Calculated properties

rSCAN predicts that Mg3BN3 (space group P4/mmm) has a calculated smallest direct gap of 0.874 eV.

r2SCAN meta-GGA gives Rb2LiIrO6 (space group Fm-3m) an onset of strong absorption (10 per μm) of 1.261 eV, a reflectance at 589 nm of 54.65 %, a refractive index at 589 nm of 2.459, an extinction coefficient at 589 nm of 3.118, a refractive index at 193 nm of 2.224 and an extinction coefficient at 193 nm of 0.853.

r2SCAN meta-GGA gives Cs2SICl3Br2 (space group Fmm2, No. 42) a lowest optical phonon at the zone centre (negative if imaginary) of 29.02 cm⁻¹, a mean electronic relative permittivity of 3.959 and a long-wavelength refractive index (mean over directions) of 1.990.

r²SCAN+D3(BJ) gives ordered Ba0.2Ca0.8O (space group C2/m, No. 12) (remark: doubtful: it includes the strain energy of another functional's geometry) a formation energy of -3.13 eV/atom.

MACE-MPA-0 (machine-learned potential) gives TaW4Mo (space group P-3m1, No. 164) a formation energy of -0.07 eV/atom.

HSE06 hybrid DFT gives La2AuO2 (space group I4/mmm, No. 139) a calculated band gap of 0.00 eV.

PET-OMat-S (machine-learned potential) predicts that Cu2SiSe3 (space group Imm2, No. 44) has a lowest optical phonon at the zone centre (negative if imaginary) of 56.02 cm⁻¹.

r2SCAN meta-GGA gives Rb2KTlI4 (space group P2/m, No. 10) (-1.2% uniaxial strain along [100]) a longest distance from Tl to its first shell of neighbours of 3.563 Å and a mean transverse strain of 0.438 %.

r²SCAN+rVV10 predicts that ZrAg2In4 (space group P4/mmm) has a volume of 21.6 Å³/atom.

vdW-DF2 predicts that LaAgOSe (space group P4/nmm, No. 129) has a lowest optical phonon at the zone centre (negative if imaginary) of 18.04 cm⁻¹.

r²SCAN-L gives Mn2RhB2 (space group Cmmm) a density of states within about 0.2 eV of the Fermi level of 0.467 states/eV per atom, a spin polarisation near the Fermi level of -5.88 % and a largest spin moment on one atom of 2.869 μB.

HSE06+D3(BJ) predicts that V3S3SeTe2 (space group Cm, No. 8) has a magnetic moment of 0.33 μB/atom.

mBEEF predicts that ScGe2 (space group Cmcm, No. 63) (-1% biaxial strain in the (001) plane) has a calculated band gap of 0.00 eV. Experiment gives unstrained ScGe2 (Cmcm) a band gap of 0 eV (a metal, no gap).

GGA-PBEsol gives SrCaTi2O6 (space group R3) a volume of 12.4 Å³/atom.

r2SCAN meta-GGA predicts that ordered In0.2Al0.8P0.2As0.8 (space group Cm, No. 8) has a hole mass (harmonic mean over directions) of 0.294 m_e.

GGA-PBEsol predicts that TaNiP (space group P-6m2, No. 187) (on the lattice of HfNiP) has a magnetic moment of 0.00 μB/atom.